Computed values

Q: What does r²SCAN give for Hg4K [Cmcm]?
A: The net magnetization is 0.00 Bohr magnetons per atom.

Q: What does r²SCAN give for NiCoGe [P63/mmc] (no spin)?
A: The formation energy per atom is -0.04 eV atom⁻¹.

Task: estimate the r²SCAN result for Bi5MgDy4 [P3m1].
Answer: volume 32.2 A^3/atom

Q: What does HSE06 give for SrFrSb [P63/mmc]?
A: The theoretical electronic band gap is 0.94 eV.

Task: estimate the a Pourbaix diagram (r2SCAN+rVV10, with tabulated energies of ions and oxides) result for GaInSeS2 [Cmc21].
Answer: maximum fraction of atoms other than O and H dissolved or released as gas at pH 7 between −0.7 and 0.7 V 60 %, volume ratio of oxygen-containing solid products to the parent phase at its least stable potential between −0.7 and 0.7 V at pH 7 0.8 and maximum Pourbaix decomposition energy at pH 7 from −0.7 to 0.7 V 1.91 eV atom⁻¹

Task: estimate the r2SCAN+U+rVV10 result for FeRbCl3 [C2/c].
Answer: volume 25.2 A^3/atom

Task: estimate the PBE result for AgInF4 [I-4m2].
Answer: formation energy per atom -1.98 eV atom⁻¹

Q: What does PBE give for ScYAg2O4 [Pnnm]?
A: The volume is 15.4 A^3/atom.

Task: estimate the PBEsol, harmonic result for VMg2N3 [Cmc21].
Answer: PBEsol frequency of the lowest zone-center optical mode (imaginary given as negative) 197 cm^-1, highest zone-centre vibrational frequency in PBEsol neglecting LO–TO splitting 856 cm^-1, minimum phonon wavenumber over wave vectors that double the unit cell (DFT-PBEsol, negative when imaginary) 96 cm^-1, GGA-PBEsol frequency of the leading phonon instability (negative, 0 if absent) 0 cm^-1, ω_max (PBEsol phonons) 909 cm^-1 and ⟨ω_ph⟩ from PBEsol 426 cm^-1

Q: What does PBE give for CuCl9 [R-3]?
A: The theoretical direct band gap is 0.41 eV.

Q: What does HSEsol give for GaNaSiS4 [I222]?
A: The theoretical electronic band gap is 3.79 eV.

Task: estimate the PBE result for NbNa3Se4 [R3c].
Answer: net magnetization 0.00 Bohr magnetons per atom

Q: What does r2SCAN+U give for Tc2MnBaO6 [R3]?
A: The largest atomic magnetic moment is 4.31 μB, the saturation magnetisation μ_0M_s is 0.48 T and the energy of the lowest non-ferromagnetic order relative to the ferromagnetic state is 19 meV per magnetic atom.

Q: What does HSE06 give for Cs2KAg3Sb2 [R-3m]?
A: The theoretical direct band gap is 2.01 eV.

Experiment gives NaO2 (Fm-3m) a density of 2.21 g/cm³.
Q: What does r²SCAN give for sodium superoxide [P21/c]?
A: The crystal density is 2.30 g/cm3, the signed distance to the hull of all other phases (positive above) is -41 meV atom⁻¹ and the cohesive energy of the solid is 3.10 eV atom⁻¹.

Q: What does r2SCAN+rVV10 give for PdPbCl6 [R-3m]?
A: The net magnetization is 0.00 Bohr magnetons per atom.

Task: estimate the PBE result for Na2MnSnS4 [P2/m].
Answer: largest atomic magnetic moment 4.07 μB, saturation magnetisation μ_0M_s 0.00 T, magnitude of the spin polarisation P at the Fermi energy 0.0 % and energy of the lowest non-ferromagnetic order relative to the ferromagnetic state -4 meV per magnetic atom

Task: estimate the HSE06 result for Au3RbCs2 [P-3m1].
Answer: theoretical electronic band gap 0.90 eV

Task: estimate the PBE result for SrMgSi2O6 [C2/c].
Answer: net magnetization 0.00 Bohr magnetons per atom

Q: What does PBE give for Fe3Zr2Si [R-3m]?
A: The formation energy per atom is -0.53 eV atom⁻¹.

Task: estimate the r²SCAN result for Co4LuLaB4 [P4/mmm].
Answer: net magnetization 0.00 Bohr magnetons per atom

Q: What does PBE give for Ti2S [P4/nmm]?
A: The net magnetization is 0.00 Bohr magnetons per atom.

Experiment gives Be3N2 (Ia-3) a band gap of 3.8 eV (film, ellipsometry).
Q: What does r²SCAN give for α-beryllium nitride?
A: The theoretical electronic band gap is 3.99 eV.

Task: estimate the a learned potential, on slabs that it relaxed and DFT didn't result for RhSi [Pnma].
Answer: weighted surface energy ⟨γ⟩ from the Wulff construction (slabs optimised with an ML potential, not with DFT) 2.30 J/m², area fraction of the dominant facet family in the Wulff shape (MLIP-relaxed slabs, no DFT relaxation) 32 %, flatness of the Wulff construction from slabs optimized with a machine-learned interatomic potential and not with DFT 1.25, Wulff shape elongation (MLIP-relaxed slabs, no DFT relaxation) 1.02 and equilibrium morphology sphericity (slabs optimised by ML potential, not by DFT) 0.94

Measurements on Na4SiO4 (P-1) find a formation enthalpy of -2083 kJ/mol (298 K).
Q: What does r²SCAN give for sodium orthosilicate [Fddd]?
A: The formation energy per atom is -2.25 eV atom⁻¹.

Q: What does r²SCAN give for Pd2RbGe2 [I4/mmm]?
A: The crystal density is 6.03 g/cm3, the signed distance to the hull of all other phases (positive above) is 62 meV atom⁻¹, the cohesive energy of the solid is 3.70 eV atom⁻¹ and the total DOS at the Fermi energy is 0.43 per eV per atom.

Q: What does HSE06 give for ordered Mg0.75Cd0.25S [P-43m]?
A: The theoretical direct band gap is 3.81 eV.

Task: estimate the r²SCAN result for Zn12MoLa [Fm-3c].
Answer: formation energy per atom -0.06 eV atom⁻¹

Task: estimate the r2SCAN+U result for FeRuO4 [Cmmm].
Answer: net magnetization 0.35 Bohr magnetons per atom

Q: What does r2SCAN+rVV10 give for Cu5KS3 [P2/m]?
A: The formation energy per atom is -0.45 eV atom⁻¹.

Task: estimate the r2SCAN+rVV10 result for TlFr4IBr4 [R3m].
Answer: crystal density 6.33 g/cm3 and signed distance to the hull of all other phases (positive above) 27 meV atom⁻¹

Q: What does r2SCAN+rVV10 give for PtRb2Se5 [P21/m]?
A: The volume is 28.0 A^3/atom.